1. Mn1 Ru1 Se2 (P4̄m2): LDA atomic volume 18.8 Å³/atom
2. Ru2 Ta1 Ti2 V2 Zr1 (P4̄m2): PET-OMat-S (machine-learned potential) atomic volume 16.0 Å³/atom
3. Co3 S2 Sn2 (R3̄m), ε_biax = -0.5% in the (101̄0) plane: PET-OMat-S (machine-learned potential) atomic volume 15.7 Å³/atom; vs experiment: unstrained Co3 S2 Sn2 (R-3m): volume 15.54 Å³/atom (diffraction)
4. Co4 Fe2 Mn1 Pt2 (P3m1): MACE-MPA-0 (machine-learned potential) atomic volume 12.8 Å³/atom
5. L11 PtCu: r2SCAN atomic volume 13.6 Å³/atom
6. Ca1 F1 H1 (P4/nmm): GAM atomic volume 13.9 Å³/atom
7. Ge2 O6 Ti1 (P3̄1m): MACE-MPA-0 (machine-learned potential) atomic volume 9.9 Å³/atom
8. C14 TiCr₂ (P6₃/mmc), ε_biax = -1.5% in the (101̄0) plane: r2SCAN atomic volume 13.0 Å³/atom; vs experiment: unstrained TiCr2 (P63/mmc): volume 14.05 Å³/atom (diffraction)